| compound | space group | case | method | result | measured |
|---|---|---|---|---|---|
| Ba2CoO4 | P2_1/c, no. 14 | - | r2SCAN+U | largest local moment 2.94 μ_B; magnetisation μ0M 0.00 T; energy of the lowest non-ferromagnetic order relative to the ferromagnetic state -9 meV per magnetic atom | ordered moment = 2.69 μB (monoclinic, single crystal, for Co, 5 K, single-crystal neutron diffraction) |
| NbW4Si10 | I4/mmm | - | r2SCAN | V/N 13.6 Å3/atom | - |
| Zr4GaC3 | P6_3/mmc, no. 194 | - | r2SCAN | V/N 15.1 Å3/atom | - |
| (331)-oriented ScRu2Al surface | Fm-3m, no. 225 | - | r2SCAN | work function φ 4.10 eV | - |
| layered lithium trititanate | - | - | HSE06 | ΔHf -2.97 eV atom⁻¹ | - |
| ytterbium telluride (YbTe) | Fm-3m, no. 225 | - | HSE06 | κL along a at room temperature (HSE06, BTE) 6.97 W/m-K; lattice thermal conductivity along the b axis at room temperature from the Boltzmann transport equation with HSE06 6.97 W/m-K; lattice thermal conductivity along the c axis at room temperature (BTE, HSE06) 6.97 W/m-K; phonon MFP at 50% of cumulative κL at room temperature from the HSE06 Boltzmann transport equation 27.5 nm; average lattice thermal conductivity without isotope scattering at room temperature from the Boltzmann transport equation using HSE06 7.06 W/m-K; 4-phonon scattering normalised by total scattering for heat-transporting modes at room temperature (phonon Boltzmann equation, HSE06 hybrid DFT) 16.5 % | thermal conductivity = 2.01 W/(m K) (300 K, lattice part, approximate) |
| In3PTe3 | R3m, no. 160 | ISPIN = 1 | r2SCAN | calculated minimum direct band gap 1.24 eV | - |
| TlFeF6 | R-3, no. 148 | - | r2SCAN | elastic shear modulus 22 GPa; Young's modulus of elasticity 51 GPa | - |
| CuCdAuSiTe4 | I-4, no. 82 | - | HSE06+D3 | calculated E_gap 1.08 eV | - |
| tin(II) hydroxychloride (Sn(OH)Cl) | C2/m, no. 12 | - | r2SCAN+rVV10 | highest Γ-point phonon frequency without LO–TO splitting 3673 1/cm; dominant Raman peak position (120–400 cm⁻¹ window) 139 1/cm; absolute Raman efficiency of the dominant line in the 120–400 cm⁻¹ window 1185.7 10⁻⁹ per cm and steradian; Raman area ratio A_peak/A_total (strongest peak within 120–400 cm⁻¹ over full spectrum) 42 %; total Raman scattering efficiency in the 120–400 cm⁻¹ range (excluding LO modes) 1507.7 10⁻⁹ per cm and steradian | - |
| Fe5Ag4 | I4/mmm, no. 139 | - | r2SCAN | ΔHf 0.34 eV atom⁻¹ | - |
| BaP2 | P2_1/c, no. 14 | - | r2SCAN+rVV10 | magnetization M 0.00 μB per atom | - |
| karrooite (magnesium dititanate) | - | - | r2SCAN | mass density 3.67 g/cc; energy relative to competing phases -2 meV per atom; cohesive energy 6.43 eV atom⁻¹ | density = 3.58 g/cm³ |
| spinel Lu2CdSe4 | - | - | r2SCAN+rVV10 | V/N 27.1 Å3/atom | - |
| Ti5Mn7 | P-3m1 | - | r2SCAN | hyperbolic bandwidth 0.00 eV; C*ab 3; CIE L* 79; CIELAB red–green component 1; CIE 1976 colour parameter b* 3; minimum plasma frequency over polarization directions 2.30 eV | - |
| Y3BCl3 | I4132 | - | r2SCAN | hyperbolic bandwidth 0.00 eV; C*ab 4; CIE L* 51; CIELAB red–green component 0.00; CIE 1976 colour parameter b* 4.5; minimum plasma frequency over polarization directions 1.99 eV | - |